First-principles data

LiMn2AlTe4 in I-42m | r2SCAN+rVV10 | largest local moment 4.17 μ_B | spontaneous magnetization 0.00 T | E(lowest non-FM order) − E(FM) -376 meV per magnetic atom
LaNi2Zn in R-3m | r2SCAN | magnetic moment 0.00 μ_B/atom
SmRu2Ge2 in I4/mmm | PBE | volume 18.3 Å³/atom; vs lab value: volume 17.76 Å³/atom (diffraction)
BaPr2NiO5 in Immm | r2SCAN+U | volume 15.2 Å³/atom; vs lab value: volume 14.85 Å³/atom (diffraction)
HgCd3Te4 in P-43m | HSEsol | calculated E_gap 1.07 eV; vs lab value: Cd0.75Hg0.25Te (alloy, F-43m): optical gap 1.03 eV (film, electrodeposited, annealed at 300 C, optical absorption)
Lu4Ni3O9 in P-1 | r2SCAN | bulk modulus K 157 GPa
Cs5(N3)Se2 in I4/mcm | HSE06 | calculated minimum direct energy gap 1.92 eV
Ni11Fe4S16 in P3m1 | r2SCAN | largest local moment 3.49 μ_B | spontaneous magnetization 0.30 T | absolute DOS spin polarization at EF 73 % | E(lowest non-FM order) − E(FM) 21 meV per magnetic atom
Rb3NiPd2F9 in P4/mmm | r2SCAN linear response | linear-response magnon bandwidth W 357 meV | Weiss constant θ from linear-response Jij -743 K | linear-response magnon speed 82.5 km s⁻¹ | mean-field T_N from linear-response exchange constants 985 K
Mn5Ge3N in P63/mcm | r2SCAN | volume 13.1 Å³/atom
Cs2K2Ni3F10 in I4/mmm | r2SCAN+U | largest local moment 1.76 μ_B | spontaneous magnetization 0.00 T | E(lowest non-FM order) − E(FM) -48 meV per magnetic atom
NaBeB6 in R-3m | PBE | crystal density 2.25 g/cc | energy relative to competing phases 267 meV atom⁻¹ | atomization energy per atom 5.07 eV/atom | density of states at the Fermi level 0.08 per eV per atom